Formula	Symmetry	Case	experiment	Method	Remark	Highest optical phonon frequency at Γ [1/cm]
full-Heusler MnRu2Sb	-	-	-	GGA-PBEsol	without LO-TO splitting	227
LaGaSe2	P2_1	+2% isotropic strain within the (001) plane	-	GGA-PBEsol	without LO-TO splitting	214
TiCuGaAl	Pmmm	at the lattice parameters of HfCuGaAl	-	PET-MAD-S 1.6 (machine-learned potential)	without LO-TO splitting	307
Ga4AlSb4As	I-4m2	-	-	LDA	without LO-TO splitting	345
B1 titanium monocarbide	-	uniaxial strain ∥ [110]: +1.5%	-	GFN1-xTB (tight binding)	without LO-TO splitting	391
Zn2C	P6_3/mmc	-	-	LDA	without LO-TO splitting	470
Al2In2N2PAs	Pmm2	-	-	GGA-PBEsol	without LO-TO splitting	591
Ti2S3Te	P3m1	-	-	r2SCAN+rVV10	without LO-TO splitting	382
β-cristobalite silicon dioxide	I-42d	+1.5% [110]/[001] shear strain	unstrained SiO2 (rutile (stishovite), P42/mnm): highest zone-centre phonon = 967 cm⁻¹ (Raman scattering)	HSE	without LO-TO splitting	1163
CuPdSn8	C222	-	-	SevenNet-l3i5 (machine-learned potential)	without LO-TO splitting	131
LiBS2 (lithium metathioborate)	I-42d	-	-	SevenNet-0+D3(BJ) (machine-learned potential)	without LO-TO splitting	586
Be6S5O	P31m	-0.8% isotropic strain within the (0001) plane	-	r²SCAN	without LO-TO splitting	681
Bi4SeTe5	R-3m	uniaxial strain ∥ [1-100]: -0.8%	-	GFN1-xTB (tight binding)	without LO-TO splitting	214
Cu2As	P4/nmm	-	-	HSE	without LO-TO splitting	220
Pb3Sn2S4Se	R3m	-0.8% isotropic strain within the (0001) plane	-	r²SCAN	without LO-TO splitting	236
CoCu2Pd2	P3m1	16 GPa	-	MACE-MPA-0 (machine-learned potential)	without LO-TO splitting	290
WGe2	I4/mmm	+0.75% uniaxial strain along [100]	-	BEEF-vdW	without LO-TO splitting	260
In5As2Sb3	Imm2	-3% isotropic strain within the (001) plane	-	PET-OMat-S (machine-learned potential)	without LO-TO splitting	205
SrAl2S4 (strontium thioaluminate)	I422	at the lattice parameters of BaAl2S4	-	r²SCAN	without LO-TO splitting	509
cubic aluminium phosphide	-	uniaxial strain ∥ [110]: +2%	unstrained AlP (F-43m): zone-centre TO phonon = 13.2 THz	GGA-PBEsol	without LO-TO splitting	434
zinc-blende gallium(III) arsenide	-	+2.25% [001]/[110] shear strain	unstrained GaAs (F-43m): highest zone-centre phonon = 269 cm⁻¹ (far-infrared ellipsometry)	bond-order (force field)	without LO-TO splitting	306
Fe3Ge	Pm-3m	-0.8% biaxial strain in the (001) plane	-	HSE	without LO-TO splitting	296
α-calcium difluoride	-	-	highest zone-centre phonon = 323 cm⁻¹ (fluorite, single crystal, 300 K, Raman spectroscopy)	r²SCAN	without LO-TO splitting	328
Ca2Ti2SnSiO10	C2	+0.75% biaxial strain in the (010) plane	-	GGA-PBEsol	without LO-TO splitting	906